Simulation summary

C54-TiSi2, (0 0 1) facet, 4.3 Å film by LDA => DOS within ~0.2 eV of E_F 0.775 states/eV per atom
Zr3N2 (R-3c), (0001) surface, 10.4 Å film by r2SCAN => DOS within ~0.2 eV of E_F 0.666 states/eV per atom
PtNiGeSi (Pmc2_1), (0 1 0) facet, 11.8 Å film by PBEsol => DOS within ~0.2 eV of E_F 0.483 states/eV per atom
SnCu, slab cut parallel to the (10-10) plane, about 7 Å thick, with Au for the outermost Sn by RPBE => DOS within ~0.2 eV of E_F 0.448 states/eV per atom
CaMnSi (P4/nmm), (1 0 0) facet, 7.9 Å film by LDA => DOS within ~0.2 eV of E_F 0.631 states/eV per atom, spin polarization near the Fermi level 2.07 %, largest atomic spin magnetic moment 2.989 Bohr magnetons
ZrTi (P-3m1), (10-10) surface, 5.3 Å film by PBE => DOS within ~0.2 eV of E_F 1.617 states/eV per atom
W5Mo2 (Fmmm) by PBE => DOS within ~0.2 eV of E_F 0.495 states/eV per atom
LaRhGe3 (I4mm) by PBE => DOS within ~0.2 eV of E_F 0.341 states/eV per atom
TiOCl (Pmmn), 2D form, 2 layers by r²SCAN+D3(BJ) => DOS within ~0.2 eV of E_F 0.506 states/eV per atom
LiZn3 (P6_3/mmc) by r²SCAN+D4 => DOS within ~0.2 eV of E_F 0.231 states/eV per atom
Co (Fm-3m) by r2SCAN => DOS within ~0.2 eV of E_F 0.687 states/eV per atom, mean Fermi velocity ⟨v_F⟩ 5.275 10⁵ m/s, spin polarization near the Fermi level -64.27 %, largest atomic spin magnetic moment 1.912 Bohr magnetons [observed: Co (cubic close-packed (fcc), nanocrystalline, Fm-3m): ordered moment = 1.8 μB (film, 21.6 nm, for Co, 300 K, SQUID magnetometry)]
C40 TaGe2 by r2SCAN => DOS within ~0.2 eV of E_F 0.358 states/eV per atom
LiAg2, slab cut parallel to the (001) plane, about 14 Å thick ({0001} on the underlying hexagonal axes), with Au for the outermost Ag by PBE => DOS within ~0.2 eV of E_F 0.285 states/eV per atom
NiAs-type LaI, (11-20) facet, 9.9 Å film by PBEsol => DOS within ~0.2 eV of E_F 0.820 states/eV per atom
GdScSi2 (Amm2) by r2SCAN => DOS within ~0.2 eV of E_F 0.507 states/eV per atom, mean Fermi velocity ⟨v_F⟩ 3.924 10⁵ m/s, spin polarization near the Fermi level 0.08 %, largest atomic spin magnetic moment 7.115 Bohr magnetons
HfTi3N2 (Amm2), (0 1 0) facet, 10.4 Å film by PBE => DOS within ~0.2 eV of E_F 0.733 states/eV per atom
PdSe (P63/mmc), (10-10) surface, 9.9 Å film by LDA => DOS within ~0.2 eV of E_F 0.566 states/eV per atom
VCoSi (Pnma), (0 1 0) facet, 7.0 Å film by r2SCAN => DOS within ~0.2 eV of E_F 1.101 states/eV per atom
AuCuGe2 (P-3m1), (10-10) facet, 3.4 Å film by PBE (remark: doubtful) => DOS within ~0.2 eV of E_F 0.466 states/eV per atom
beta-LiAl (Fd-3m) by PBEsol => DOS within ~0.2 eV of E_F 0.180 states/eV per atom, mean Fermi velocity ⟨v_F⟩ 5.529 10⁵ m/s
Ni2GeSi (Pmn2_1), (1 0 0) facet, 5.1 Å film by PBE => DOS within ~0.2 eV of E_F 0.484 states/eV per atom
Zr2OsCu (P4/mmm) by PBE => DOS within ~0.2 eV of E_F 0.806 states/eV per atom, mean Fermi velocity ⟨v_F⟩ 3.231 10⁵ m/s
hcp Li, (0001) facet, 20.0 Å film by LDA => DOS within ~0.2 eV of E_F 0.513 states/eV per atom
EuGe2-type BaSi2 by PBE => DOS within ~0.2 eV of E_F 0.382 states/eV per atom
InP, slab cut parallel to the (10-10) plane, about 10 Å thick by RPBE => DOS within ~0.2 eV of E_F 0.488 states/eV per atom
TaMoC2 (P-6m2), (11-20) facet, 7.4 Å film by r2SCAN => DOS within ~0.2 eV of E_F 0.554 states/eV per atom
Zr2GeSi3 (C2/m), (0 0 1) facet, 14.9 Å film by PBE => DOS within ~0.2 eV of E_F 0.242 states/eV per atom
AuGa (Pnma), (0 0 1) facet, 6.3 Å film by PBEsol (remark: doubtful) => DOS within ~0.2 eV of E_F 0.393 states/eV per atom
NbSSe (P63mc), sheet, 1 layer by rev-vdW-DF2 => DOS within ~0.2 eV of E_F 0.940 states/eV per atom
MnP, (100) film, about 10 Å thick by PBEsol => DOS within ~0.2 eV of E_F 0.812 states/eV per atom, spin polarization near the Fermi level -14.72 %, largest atomic spin magnetic moment 1.859 Bohr magnetons
Zr2CO (P4/mmm), (1 1 0) facet, 9.2 Å film by PBE => DOS within ~0.2 eV of E_F 0.404 states/eV per atom
HfZr, slab cut parallel to the (11-20) plane, about 10 Å thick by PBEsol (remark: doubtful) => DOS within ~0.2 eV of E_F 0.910 states/eV per atom